ordered WSe1.5S0.5, substitutional As impurity at the S site (As(S)) in a sheet, x_As = 25% / HSEsol (remark: doubtful) / ionization potential (IP): 5.60 eV
CrPCl (P3m1) / rev-vdW-DF2 / a-axis length: 3.451 Å / c-axis length: 5.504 Å / calculated density: 3.464 g cm⁻³ / mean nearest-neighbour (NN) spacing: 2.354 Å / mean spacing of neighbouring layers: 5.504 Å
InGaSe2 (R3m), sheet, 1 layer / PET-MAD-S 1.6+D3(BJ) (machine-learned potential) / cleavage energy: 0.30 J/m2
In2AlPAs2 (010) surface (Cm), 4.1 Å thin film / LDA / calculated band gap Eg: 1.63 eV
Ba2TiNbO6 (P4/mmm), substitutional La impurity at the Ba site (La(Ba)), 1-in-6 replacement / GGA-PBEsol (remark: doubtful: it includes the strain energy of another functional's geometry) / ΔE_sub: -0.16 eV
ZrTiO4 (P21212), (010) surface, 10.3 Å film / HSE / calculated direct gap Eg,dir: 4.437 eV [expt.: bulk ZrTiO4 (alloy, Pbcn): band gap = 3.65 eV (diffuse reflectance at room temperature)]
Ag3In4 (Amm2) / GGA-PBEsol / formation energy per atom: -0.01 eV per atom
Hf2TiSe6 (R-3), freestanding sheet, 1L nanosheet / PW91 (remark: doubtful: it includes the strain energy of another functional's geometry) / formation energy per atom: -1.27 eV per atom
orthorhombic MgGeN2 (010) surface, 16.6 Å thin film / GGA-PBE / ionization potential (IP): 5.46 eV
ordered Hf0.5Ti0.5O2 (P2_1/m), neutral Hf vacancy (V(Hf)), 24-atom supercell, elemental reference states / GGA-PBE / E_f: 15.48 eV
B3NP2 (Imm2) / HSE06@PBE / calculated largest Eg near the Fermi energy: 1.527 eV / calculated highest occupied to lowest unoccupied eigenvalue gap: 1.527 eV
Cd2HgS3 (I-4m2), substitutional Cl impurity at the S site (Cl(S)) (next to 4 Cd), 1-in-15 replacement / r²SCAN / a-axis length: 4.208 Å / c-axis length: 17.76 Å / average distance from the impurity site to the 4 nearest atoms: 2.792 Å / relative change in volume per atom: 2.030 %
α-SnO, -0.75% biaxial strain in the (001) plane / optB88-vdW / D(E) averaged from about 0.4 eV below to about 0.4 eV above EF: 0.038 states/eV per atom
Rb2Pd3Te4 (Fddd) / GGA-PBE / average volume per atom: 33.3 Å^3/atom
L12 MnPt3 (Pm-3m), (111) surface, 11.2 Å film / r2SCAN+rVV10 / net magnetization: 1.19 μ_B/atom
Zr4CAs4 (100) surface (I4/mmm), 4.6 Å thin film / GGA-PBE (remark: doubtful: it includes the strain energy of another functional's geometry) / surface energy σ: 0.55 J/m2
WHfO4 (Pmmm) / r²SCAN (remark: doubtful) / formation energy per atom: -2.79 eV per atom
CoCu2Al (R-3m), neutral Al vacancy (V(Al)), 36-atom supercell, elemental reference states / GGA-PBEsol / E_f: 0.35 eV
MgZn2Te3 (P3m1), substitutional As impurity at the Te site (As(Te)) (next to 4 Zn), 1-in-12 replacement / PET-OMAD-S (machine-learned potential) / ΔE_sub: 1.06 eV
TiAl4 (C2/m) / LDA / D(E) averaged from about 0.2 eV below to about 0.2 eV above EF: 0.514 states/eV per atom
In5GaTe5Se, sheet / HSE06@PBE (remark: doubtful) / ionization potential (IP): 5.82 eV
W3TeSe5, freestanding sheet / HSE06+D3(BJ)-ATM (remark: doubtful) / CBM depth below vacuum: 3.16 eV
ScTiN2 (P4/mmm) / LDA / D(E) averaged from about 0.4 eV below to about 0.4 eV above EF: 0.267 states/eV per atom / maximum phonon frequency at Γ (simulation cell): 625.9 cm^-1
TiNbO4 (Cmmm), (100) surface, 9.9 Å film / LDA / D(E) averaged from about 0.2 eV below to about 0.2 eV above EF: 0.452 states/eV per atom